Calculated properties

GGA-PBE predicts that a sheet of bismuth vanadium bromide BiVBr$_{6}$ (+3% uniaxial strain along the shortest lattice vector, other dimensions fixed) (remark: doubtful: the gap is so narrow that the bands may be crossed or inverted) has a computed band gap of 0.08 eV. r²SCAN predicts that Heusler VCo$_{2}$Si has a magnetic moment of 0.75 μB/atom. SCAN predicts that the strontium lead hafnium oxide SrPbHf$_{2}$O$_{6}$ (No. 123) has a volume of 13.7 Å³/atom. MACE-MPA-0 (machine-learned potential) gives intermetallic AuBi$_{4}$ (No. 125) an elastic constant C11 of 79.78 GPa, an elastic constant C12 of 51.40 GPa, an elastic constant C13 of 45.51 GPa, an elastic constant C33 of 56.75 GPa and an elastic constant C44 of -1.12 GPa. GGA-PBEsol predicts that intermetallic SrIn$_{2}$Ag (No. 123) (uniaxial strain ∥ [100]: +3%) has a volume of 25.0 Å³/atom. GGA-PBE predicts that SnOSe (No. 198) has a volume of 18.4 Å³/atom. WC gives molybdenum phosphide (No. 187) (at 5 GPa) a density of states within about 0.2 eV of the Fermi level of 0.388 states/eV per atom and a mean Fermi velocity of 6.240 10⁵ m/s. GGA-PBE gives TaSbO$_{5}$ (No. 107) an electron effective mass of 0.94 m_e. rigid-ion Morse (force field) gives ordered Ge$_{0.5}$Si$_{0.5}$O$_{2}$ (No. 109) (+1% (001) biaxial strain) an energy relative to the unstrained cell of 2.394 meV/atom and a mean in-plane stress, positive in tension of 4.205 GPa. PBE+U gives intermetallic Mg$_{16}$GdAl$_{12}$ (No. 160) a magnetic moment of 0.25 μB/atom. GGA-PBEsol gives AlSb (F-43m) (remark: without LO-TO splitting) a highest zone-center phonon of 312 cm-1. When AlSb (F-43m) is measured, the highest zone-centre phonon is 319 cm⁻¹ (infrared reststrahlen reflectivity). MACE-MPA-0 (machine-learned potential) gives ordered CdS$_{0.5}$Se$_{0.5}$ (No. 156) (P3m1 ordering, 17% unlike pairs) an energy relative to the P3m1 order with 33% unlike pairs of -0.662 meV/atom. PBE+D3(BJ) gives ordered GaTe$_{0.5}$Se$_{0.5}$ (No. 186) (+3% (0001) biaxial strain, out-of-plane dimension fixed) a computed band gap of 0.31 eV. Measurements on GaTe0.5Se0.5 (alloy, monoclinic, C2/m) find a band gap of 1.8 eV (nanostructure, photoluminescence). PET-OMAD-S (machine-learned potential) predicts that ordered Sn$_{0.1}$Si$_{0.4}$Ge$_{0.5}$ (No. 8) (remark: without LO-TO splitting) has a highest zone-center phonon of 393 cm-1. PET-OMat-S (machine-learned potential) gives δ-WN (P-6m2) (+0.5% uniaxial strain along [1-100]) a lowest optical phonon at the zone centre (negative if imaginary) of 323.8 cm⁻¹. PET-OMat-S (machine-learned potential) predicts that rutile TiO2 (P42/mnm) (-1.5% biaxial strain in the (001) plane) has a volume of 10.5 Å³/atom. As measured, unstrained TiO2 (P42/mnm) has a volume of 10.38 Å³/atom (diffraction). GGA-PBEsol gives the tin zinc oxide SnZn$_{2}$O$_{3}$ (No. 156) a density of 6.025 g/cm³, a mean distance to the nearest neighbour of 2.017 Å, a lattice constant a of 3.275 Å, a lattice constant c of 17.66 Å and a mean distance from the Sn site to its 4 nearest neighbours of 2.321 Å. GGA-PBEsol gives ordered GaP$_{0.2}$As$_{0.8}$ (No. 160) (+1.5% (0001) biaxial strain, out-of-plane dimension fixed) a hole mass (harmonic mean over directions) of 0.081 m_e, an energy relative to the unstrained cell of 5.075 meV/atom and a mean in-plane stress, positive in tension of 2.538 GPa. Stillinger-Weber (force field) gives Cd2ZnSeTe2 (Imm2) a lowest optical phonon at the zone centre (negative if imaginary) of 65.73 cm⁻¹. AM05 predicts that half-Heusler MnPdSb (No. 216) (ferromagnetically ordered) has a density of states within about 0.4 eV of the Fermi level of 0.308 states/eV per atom, a spin polarisation near the Fermi level of 45.70 % and a largest spin moment on one atom of 4.136 μB. Experiment gives MnPdSb (half-Heusler, F-43m) an ordered moment of 3.95 μB (for Mn, spin moment only, XMCD sum rules). GGA-PBE gives the lanthanum scandium aluminum oxide La$_{2}$ScAlO$_{6}$ (No. 123) a formation energy of -3.33 eV/atom. SevenNet-0 (machine-learned potential) predicts that the hafnium vanadium oxide HfVO$_{4}$ (No. 166) has a volume of 10.0 Å³/atom. GGA-PBEsol gives stannite Cu2HgSnSe4 (I-42m) a density of 6.532 g/cm³, a mean distance to the nearest neighbour of 2.453 Å, a lattice constant a of 5.825 Å, a lattice constant c of 11.42 Å and a mean distance from the Se site to its 4 nearest neighbours of 2.512 Å. When Cu2HgSnSe4 (I-42m) is measured, the density is 6.45 g/cm³ (tetragonal) and a = 5.818, c = 11.48 Å (stannite, 300 K). PET-OMat-S (machine-learned potential) gives CoSi2 (P6/mmm) a volume of 12.8 Å³/atom. As measured, CoSi2 (Fm-3m) has a volume of 12.87 Å³/atom (diffraction).